With GGA-PBE, we obtain for ScInGaAlO6 (R3, no. 146) (+3% isotropic strain within the (0001) plane) a volume of 11.2 Å³ per atom.
Calculations on CdHgZn2S4 (P3m1, no. 156) (-2% isotropic strain within the (0001) plane) with r²SCAN yield an electron effective mass of 0.13 electron masses.
Calculations on K3ClI2 (P-3m1) with MACE-MPA-0 (machine-learned potential) yield a lowest optical phonon at the zone centre (negative if imaginary) of 39.79 cm⁻¹.
With PET-MAD-S 1.6 (machine-learned potential), we obtain for Nb3Mo5N8 (Cm, no. 8) (remark: without LO-TO splitting) a highest zone-center phonon of 595 cm⁻¹.
With GW (G0W0 from PBE), we obtain for WMo3Te8 (Pmm2) a calculated band gap of 0.97 eV.
With GGA-PBE, we obtain for Ca2CdZnS4 (P4/mmm, no. 123) a density of 3.759 g/cm³, a mean distance to the nearest neighbour of 2.772 Å, a lattice constant a of 5.544 Å, a lattice constant c of 5.550 Å and a mean distance from the S site to its 6 nearest neighbours of 2.773 Å.
With GW (G0W0 from PBE), we obtain for hexagonal InGaO3 (P63/mmc) (+3% uniaxial strain along [0001]) a calculated band gap of 2.81 eV. When unstrained InGaO3 (β-Ga2O3 type, C2/m) is measured, the band gap is 3.3 eV (approximate).
Calculations on zincblende SiGe with r²SCAN yield a volume of 21.3 Å³ per atom.
With CHGNet 0.3.0 (machine-learned potential), we obtain for cubic BAs (+1.12% [110]/[001] shear strain) an energy relative to the unstrained cell of 0.167 meV/atom and a shear stress of 0.400 GPa.
With GLLB-SC, we obtain for Sb2O3 (Fdd2) (remark: doubtful) an electron effective mass of 1.26 electron masses.
With GGA-PBEsol, we obtain for tetragonal SrHfO3 (I4/mcm) (-2.25% biaxial strain in the (001) plane) a lattice constant a of 5.586 Å, a lattice constant c of 8.369 Å, a density of 7.990 g/cm³, a mean distance to the nearest neighbour of 2.153 Å, a shortest distance from Sr to its first shell of neighbours of 2.551 Å and a longest distance from Sr to its first shell of neighbours of 2.793 Å. In experiments on unstrained SrHfO3 (perovskite), the density is 7.74 g/cm³ (from unit-cell volume).
With DFT-LDA, we obtain for InScO3 (R3c) a calculated band gap of 2.75 eV.
With DFT-LDA, we obtain for In4AlP2Sb3 (R3m, no. 160) (ε_biax = +2.25% in the (0001) plane, all other strains zero) a calculated band gap of 0.00 eV.
Calculations on fluorite-type SiO2 (Fm-3m) with PBE0@PBE yield a calculated smallest direct gap of 4.349 eV. In the lab, SiO2 (P42/mnm) shows an optical gap of 8.75 eV (single crystal, 290 K, optical absorption threshold).
With GGA-PBE, we obtain for W4Mn2B (Fd-3m, no. 227) a largest spin moment on one atom of 1.450 μB.
Calculations on InBP2 (R3m, no. 160) with PET-MAD-S 1.6 (machine-learned potential) yield a shear modulus (Hill average) of 49.49 GPa, a Young's modulus (Hill average) of 125.1 GPa, an elastic constant C11 of 132.6 GPa, an elastic constant C12 of 44.57 GPa, an elastic constant C13 of 58.39 GPa and an elastic constant C33 of 241.8 GPa.